{"formula": "barium iron oxide (BaFeO3)", "sg": "Pm-3m", "xc": "MACE-MPA-0 (machine-learned potential)", "bulk modulus K [GPa]": 132, "experiment": "bulk modulus 120 GPa (powder X-ray diffraction in a diamond-anvil cell to 50 GPa)"}
{"formula": "rhombohedral Ca3SiO5", "sg": "R3m", "case": "S replacing O (site 1 of 9), 1 of 15 replaced", "xc": "r2SCAN", "remark": "doubtful: it includes the strain energy of another functional's geometry", "substitution energy E_sub [eV]": 3.38}
{"formula": "potassium tin telluride (K4SnTe4)", "sg": "P-43m", "case": "neutral Sn vacancy, 36-atom simulation cell", "xc": "PBEsol", "net spin magnetisation per cell [μB]": 4, "largest local magnetic moment (spin contribution) [μB]": 0.266}
{"formula": "zirconium vanadium carbide (Zr3VC4)", "sg": "Pm-3m", "case": "Mo replacing vanadium, 1 of 4 replaced", "xc": "TPSS", "remark": "doubtful: it includes the strain energy of another functional's geometry", "substitution energy E_sub [eV]": 0.25}
{"formula": "calcium lead oxide (Ca2PbO4)", "sg": "Pbam", "xc": "MACE-MPA-0 (machine-learned potential)", "V/N [Å^3/atom]": 14.3, "experiment": "volume 13.73 Å³/atom (diffraction)"}
{"formula": "Hf3ZrGe2Si6", "sg": "C2", "xc": "PBEsol", "Hf–neighbour distance averaged over the 10 closest atoms [Å]": 2.815, "Zr–neighbour distance averaged over the 10 closest atoms [Å]": 2.820}
{"formula": "intermetallic AuCu2Sn (001)", "sg": "Cmcm", "case": "thickness t = 8.8 Å", "xc": "PBEsol", "remark": "doubtful", "electronic density of states near the Fermi level (within about 0.2 eV) [states/eV per atom]": 0.319}
{"formula": "ordered Sb2Se1.5Te1.5 (010)", "sg": "C2/m", "case": "thickness t = 4.1 Å", "xc": "WC", "VBM depth below vacuum [eV]": 4.63}
{"formula": "C40 TaGe2 (0001)", "case": "thickness t = 17.9 Å", "xc": "r2SCAN", "electronic density of states near the Fermi level (within about 0.2 eV) [states/eV per atom]": 0.511}
{"formula": "niobium tungsten oxide (NbWO4)", "sg": "Cmmm", "xc": "PBE", "remark": "without LO-TO splitting", "highest-frequency Γ mode without LO–TO splitting [cm⁻¹]": 662}
{"formula": "Ge2SiN4", "sg": "I-42d", "case": "neutral N vacancy, supercell size: 28 atoms, reference: pure elements", "xc": "PBE+D3(BJ)", "defect formation enthalpy ΔHf [eV]": 3.26}
{"formula": "intermetallic LaAu (010)", "sg": "Cmcm", "case": "thickness t = 5.7 Å", "xc": "r2SCAN", "specific surface energy [J/m²]": 0.77}
{"formula": "CsGaS2-mC16 (001)", "sg": "C2/c", "case": "thickness t = 8.3 Å", "xc": "MACE-MPA-0 (machine-learned potential)", "specific surface energy [J/m²]": 0.37}
{"formula": "potassium nickel selenide (KNi2Se2)", "sg": "I4/mmm", "case": "(100) surface plane, thickness t = 5.8 Å", "xc": "LDA", "electronic density of states near the Fermi level (within about 0.2 eV) [states/eV per atom]": 1.198}
{"formula": "In5GaP6", "sg": "P-4m2", "xc": "r2SCAN", "computed max. energy gap near EF [eV]": 1.184, "computed energy separation between the highest filled and lowest empty states [eV]": 1.184}
{"formula": "LiNiOS", "sg": "P3m1", "xc": "BLYP", "E_f [eV atom⁻¹]": -0.93}